Calculated properties

According to HSE, ScPd$_{2}$Li (space group Fm-3m) has a N(E) within ~0.2 eV of E$_{F}$ of 0.386 states/eV per atom and an average electron speed at the Fermi level of 6.844 10⁵ m/s. At the DFT-LDA level, Pb$_{4}$CdS$_{5}$ (space group Immm) shows a theoretical band-gap energy of 0.55 eV. At the r²SCAN level, RuNi2Al3 (space group P4/mmm) shows a cell volume per atom of 12.4 Å^3/atom. According to optB88-vdW, Hf4ZrN4 (space group I4/m) has a N(E) within ~0.2 eV of E$_{F}$ of 0.418 states/eV per atom. According to r²SCAN, BaCdPF (space group P4/nmm) has a theoretical density of 5.532 g/cm^3, a mean distance to the closest neighbouring atom of 2.676 Å, a unit-cell edge length a of 4.348 Å, a cell parameter along the c axis of 9.516 Å and an average P-site bond length (4 nearest neighbors) of 2.708 Å. In experiments on it, a = 4.33 Å (powder). According to GGA-PBEsol, YCuSTe (space group P2$_{1}$/c) (remark: without LO-TO splitting) has a highest Γ-point phonon frequency of 308 1/cm. According to DFT-LDA, Pd$_{4}$Al (space group I4/m) has a N(E) within ~0.2 eV of E$_{F}$ of 0.549 states/eV per atom. At the r²SCAN level, gamma-TaNO ((100) in-plane biaxial strain of -1.6%) shows an elastic strain energy of 8.289 meV/atom and a direction-averaged in-plane stress σ$_{ip}$ (positive for tension) of -5.931 GPa. According to r²SCAN+D3(BJ), AuGaP$_{2}$Se$_{6}$ (space group P-31c) has an enthalpy of formation of -0.18 eV per atom. According to PET-OMAD-S (machine-learned potential), Cu2CdSnSe4 (space group Aem2) has an enthalpy of formation of -0.28 eV per atom. According to r²SCAN, VW (space group Cmmm) has a N(E) within ~0.2 eV of E$_{F}$ of 0.910 states/eV per atom, an average electron speed at the Fermi level of 4.944 10⁵ m/s, a Voigt–Reuss–Hill shear modulus of 80.15 GPa, a Hill Young's modulus E$_{H}$ of 217.7 GPa, a polycrystalline Poisson's ratio ν (Hill average) of 0.358 and a longitudinal acoustic velocity (polycrystalline average) of 5.211 km/s. According to r²SCAN, CaScAuSe$_{3}$ (space group P2$_{1}$/m) has an average Ca-site bond length (6 nearest neighbors) of 3.031 Å. At the OFR2 level, Mg$_{3}$IrO$_{6}$ (space group R-3) ((0001) in-plane biaxial strain of +1%) shows a reflectance at 589 nm of 32.14 %, an index of refraction at 589 nm of 1.425, an extinction coefficient k at 589 nm of 1.587, an index of refraction at 193 nm of 1.875 and an extinction coefficient k at 193 nm of 1.336. At the MACE-MPA-0 (machine-learned potential) level, Co$_{2}$Mn$_{3}$ (space group C2/m) (remark: not the ground state) shows a Voigt–Reuss–Hill shear modulus of 94.83 GPa, a Hill Young's modulus E$_{H}$ of 226.3 GPa, a polycrystalline Poisson's ratio ν (Hill average) of 0.193, a longitudinal acoustic velocity (polycrystalline average) of 5.369 km/s, a polycrystalline shear wave velocity of 3.310 km/s and a Debye characteristic temperature from elastic data of 491.1 K. At the SCAN level, Ag$_{2}$Al$_{2}$S$_{3}$Te (space group C2) (uniaxial strain ∥ [001]: +1.6%, transverse dimensions constant) shows a theoretical band-gap energy of 1.96 eV. According to GGA-PBEsol, Pt$_{2}$Ni$_{3}$Al$_{5}$ (space group C2/m) ((001) in-plane biaxial strain of +3%) has a N(E) within ~0.2 eV of E$_{F}$ of 0.393 states/eV per atom, an elastic strain energy of 21.45 meV/atom and a direction-averaged in-plane stress σ$_{ip}$ (positive for tension) of 8.537 GPa. At the GGA-PBEsol level, RuRh$_{4}$Ni$_{5}$ (space group P3m1) ((0001) in-plane biaxial strain of +2.25%) shows a N(E) within ~0.2 eV of E$_{F}$ of 1.704 states/eV per atom, an electron spin polarization in an energy window around E$_{F}$ of -33.53 %, a largest atomic spin magnetic moment of 0.789 μB, an elastic strain energy of 16.30 meV/atom and a direction-averaged in-plane stress σ$_{ip}$ (positive for tension) of 9.035 GPa. According to GGA-PBEsol, Mn2Mo3Pt2Ni3 (space group P4/mmm) (+2% biaxial strain in the (110) plane, other dimensions held) (remark: doubtful: a reported test of magnetic order or of stability may not show what is said of it) has a net magnetization of 0.78 μ_B/atom. According to rev-vdW-DF2, MnCoSb3 (space group Cmmm) (on the lattice of MnCoBi3) has a N(E) within ~0.2 eV of E$_{F}$ of 0.699 states/eV per atom, an electron spin polarization in an energy window around E$_{F}$ of -23.58 % and a largest atomic spin magnetic moment of 3.580 μB. At the PET-MAD-S 1.6 (machine-learned potential) level, MAX-phase Ta$_{2}$GaC ((0001) in-plane biaxial strain of +2%) shows a cell volume per atom of 14.4 Å^3/atom. At the r²SCAN+SOC level, La$_{2}$S$_{2}$HF (space group Ama2) (remark: doubtful: it includes the strain energy of another functional's geometry) shows a relative energy E$_{rel}$ (reference: P-6m2 ordering) of 0.324 meV/atom. At the WC level, RbBrI$_{6}$ (space group R-3m) (in the KBrI$_{6}$ lattice) shows a theoretical band-gap energy of 0.63 eV. According to WC, Co$_{2}$Al$_{3}$ (space group P-3m1) ((11-20) in-plane biaxial strain of -2%) has a theoretical band-gap energy of 0.00 eV. According to HLE17, GeSnTe$_{2}$ (space group P4/mmm) has a reflectance at 589 nm of 68.63 %, an index of refraction at 589 nm of 3.975, an extinction coefficient k at 589 nm of 5.093, an index of refraction at 193 nm of 1.426 and an extinction coefficient k at 193 nm of 0.860.